Computed values

Formula  Symmetry  System  experiment  Theory  Remark  Result
CuAl₃  R-3m  point defect Hg_Al (site 1 of 4), 1 of 24 replaced  -  HSE06  -  substitution energy 0.6 eV
(101)-oriented RuCo₄Si₅ surface  P4/mmm  d_slab = 11.1 Å  -  HSE06  doubtful  work function 4.7 eV
Ag₂CO₃  P2₁/m  -  formation enthalpy -505.8 kJ/mol (powder, 298 K, standard thermochemical value)  r2SCAN+rVV10  doubtful: it includes the strain energy of another functional's geometry  formation energy -0.9 eV per atom
MgZn₂Te₃  Cc  point defect I_Te (site 3 of 3), 1 of 18 replaced  -  r2SCAN+D3(BJ)  -  substitution energy 1.5 eV
Li5HF4  R-3m  Zn substituting for Li (site 2 of 3), 1 in 20  -  r2SCAN  doubtful  largest spin moment on one atom 0.062 μB
(010)-oriented HfZr₄CN₄ surface  Imm2  d_slab = 4.6 Å  -  HSE03  -  calculated band gap 0.0 eV
(11-20)-oriented HfTeH₂ surface  R3m  d_slab = 7.1 Å  -  HSE06  -  distance between the film's outermost nuclei 6.258 Å; shortest distance between two atoms 1.882 Å
NiCu₃Al₆  P3m1  -  -  PBEsol  -  formation energy -0.3 eV per atom
Ti2Pd2Au2InAl  P-4m2  neutral In-on-Al antisite, 32-atom cell, from the pure elements  -  PBEsol  -  formation energy 0.6 eV
IrPt₇Ni₂  Cm  -  -  r2SCAN  doubtful: it includes the strain energy of another functional's geometry  formation energy 0.0 eV per atom
(001)-oriented BaSe₃ surface  Cmcm  d_slab = 11.7 Å  -  LDA  -  ionization energy 4.7 eV
TiMnO₄  I-4m2  -  -  PBEsol  -  magnetic moment 0.5 μB per atom
WCoPt2  I4/mmm  -  -  PBEsol  -  formation energy -0.2 eV per atom
monoclinic LaTaO4  P21/c  Pb substituting for Ta, 25% Pb  -  r2SCAN  doubtful: the cell isn't fully relaxed  net spin moment of the cell 1 μB; largest spin moment on one atom 0.410 μB
(11-20)-oriented ordered Hg₀.₂₅Zn₀.₇₅Se surface  P3m1  d_slab = 6.1 Å  -  optB88-vdW  -  ionization energy 6.0 eV
CaPtSn  P31m  point defect As_Sn, 1 of 9 replaced  -  r2SCAN+SOC  -  density of states within about 0.4 eV of the Fermi level 0.425 states/eV per atom
TiCu2F8  P-3m1  -  -  HSE12s  -  magnetic moment 0.2 μB per atom
AuCu₆Sn₅  P-6m2  point defect Pt_Cu (site 1 of 3), 1 of 18 replaced  -  r2SCAN  -  density of states within about 0.4 eV of the Fermi level 0.342 states/eV per atom
Sc₅As₄S  I4/m  -  -  PET-OMat-S (machine-learned potential)  -  volume 20 Å³ per atom
Zr₆C₃O₂  C2/m  point defect Vac_Zr (q = 0) (site 2 of 2), cell size N_atoms = 33  -  r2SCAN  -  density of states within about 0.4 eV of the Fermi level 0.279 states/eV per atom
TaV₂Co₅  I4/mmm  -  -  MACE-MPA-0 (machine-learned potential)  -  lowest optical phonon at the zone centre (negative if imaginary) 105.7 cm⁻¹
(110)-oriented Hf₂TiNi surface  P4/mmm  d_slab = 8.8 Å  -  LDA  doubtful: it includes the strain energy of another functional's geometry  surface energy 2.2 J/m²
(001)-oriented Pt₈In surface  I4/mmm  d_slab = 7.9 Å  -  mBEEF  -  work function 5.6 eV
Fe2Ni5  C2/c  (001) surface, 12.7 Å film  -  HSE06  -  magnetic moment 1.5 μB per atom
SrBiAs  C2/c  Eu substituting for Sr, 1 in 10  -  HSE06  -  substitution energy -0.1 eV
(100)-oriented SrNbIr surface  P4/nmm  d_slab = 11.3 Å  -  MS-PBEl  -  work function 3.1 eV
ScAuAg  P4/mmm  (110) surface, 7.4 Å film  -  r2SCAN  -  mean distance to the nearest neighbour 2.850 Å; distance between the film's outermost nuclei 5.129 Å; shortest distance between two atoms 2.817 Å
Cu₁₄ZnGe  Amm2  point defect Vac_Cu (q = 0) (site 4 of 7), 48-atom supercell, referenced to the pure elements  -  HSE06  doubtful: it includes the strain energy of another functional's geometry  formation energy 0.9 eV
Mg₂Pt₃Al  Cmmm  -  -  r2SCAN  -  volume 15 Å³ per atom
AuNiBi2  P-3m1  (10-10) surface, 15.0 Å film  -  LDA  -  work function 4.4 eV
MgMn₂O₈  P-3m1  two-dimensional crystal, 2L  -  r2SCAN+D3(BJ)  -  electron affinity 6.8 eV
Mg₂Ag₂In  P4/mbm  -  -  BLYP  doubtful  density of states within about 0.2 eV of the Fermi level 0.237 states/eV per atom